Computed values

AlTa0.75Nb0.25O4 (space group C2/m, No. 12), disordered solid solution; DFT (r2SCAN); average volume per atom 12 A^3/atom
Mg0.367Cd0.633CN2 (space group R-3m, No. 166), disordered solid solution; DFT (r2SCAN); average volume per atom 12 A^3/atom
In0.867Y0.133N (space group P63mc), random alloy; DFT (r2SCAN); average volume per atom 16 A^3/atom
B20 GaPd; DFT (r2SCAN); average volume per atom 15 A^3/atom; vs expt.: volume = 14.68 Å³/atom (295 K, diffraction)
Cu2GeSe2.267S0.733 (space group Imm2, No. 44), disordered solid solution; DFT (r2SCAN); average volume per atom 21 A^3/atom
BeGaI3 (space group Ama2); r²SCAN+rVV10; average volume per atom 35 A^3/atom
CuLa2O4 (space group Cmce, No. 64); DFT (r2SCAN); average volume per atom 14 A^3/atom; vs expt.: volume = 13.63 Å³/atom (diffraction)
SiSe2 (space group P21/c); r²SCAN+rVV10; average volume per atom 27 A^3/atom; vs expt.: SiSe2 (Ibam): volume = 28.28 Å³/atom (diffraction)